Computed values

We ran GFN1-xTB (tight binding) on tetragonal Nb$_8$Fe [I4/mmm, No. 139] and found that its atomic volume is 18.1 Å³/atom. When tetragonal C$_4$H$_8$I$_4$Sn [P$\bar{4}$2$_1$c, No. 114] is calculated with r2SCAN+D3(BJ)-ATM, the atomic volume is 18.8 Å³/atom. In the lab, it shows a volume of 19.25 Å³/atom (298 K, diffraction).